Calculated properties

Task: estimate the DFT-PBEsol result for the (0001) surface of ilmenite-type LiNbO3 (R-3) (14.2 Å film).
Answer: conduction band minimum below the vacuum level 2.76 eV
When LiNbO3 (R3c) is measured, the electron affinity is 1.5 eV.

Task: estimate the DFT-PBEsol result for Zn2STe (11-20) (R3m) (6.1 Å film).
Answer: conduction band minimum below the vacuum level 3.79 eV

Q: What does DFT (LDA) give for Sc2S2Se (100) (I-4m2) (5.7 Å film)?
A: The conduction band minimum below the vacuum level is 5.54 eV.

Task: estimate the r2SCAN+rVV10 result for a two-dimensional (2D) nanosheet of 2H-WS2 (2 layers).
Answer: conduction band minimum below the vacuum level 3.96 eV
Measurements on WS2 (R3m) find an electron affinity of 3.62 eV (film, 1 layer, inverse photoemission with UPS).

Task: estimate the DFT-PBE result for tetragonal SrTiO3 (100) (8.3 Å film).
Answer: conduction band minimum below the vacuum level 3.68 eV
Experiment gives SrTiO3 (perovskite, Pm-3m) an electron affinity of 4.1 eV.

Task: estimate the DFT-PBE result for cubic GaN (110) (14.6 Å film).
Answer: conduction band minimum below the vacuum level 4.12 eV
Experimentally, GaN (P63mc) has an electron affinity of 4.1 eV (n-type).

Q: What does DFT-PBEsol give for the (11-20) surface of ScGaAlN3 (P3m1) (9.2 Å film)?
A: The conduction band minimum below the vacuum level is 3.37 eV.

Task: estimate the PBE0@PBE result for CsCNS (100) (Pnma) (7.9 Å film).
Answer: conduction band minimum below the vacuum level 0.79 eV

Q: What does HSE06@PBE give for a thin (110)-oriented layer of GaP (about 12 Å thick, with Sb for the outermost P)?
A: The conduction band minimum below the vacuum level is 3.63 eV.

Q: What does HSE06@PBE give for a two-dimensional (2D) nanosheet of Bi2In2As3Br3 (remark: doubtful)?
A: The conduction band minimum below the vacuum level is 4.80 eV.

Task: estimate the PBE0@PBE result for a two-dimensional (2D) nanosheet of HfZrS6 (Pm) (2 layers) (remark: doubtful).
Answer: conduction band minimum below the vacuum level 4.24 eV

Task: estimate the DFT-PBE result for the (100) surface of LaAlO3 (I4/mcm) (5.4 Å film).
Answer: conduction band minimum below the vacuum level 2.09 eV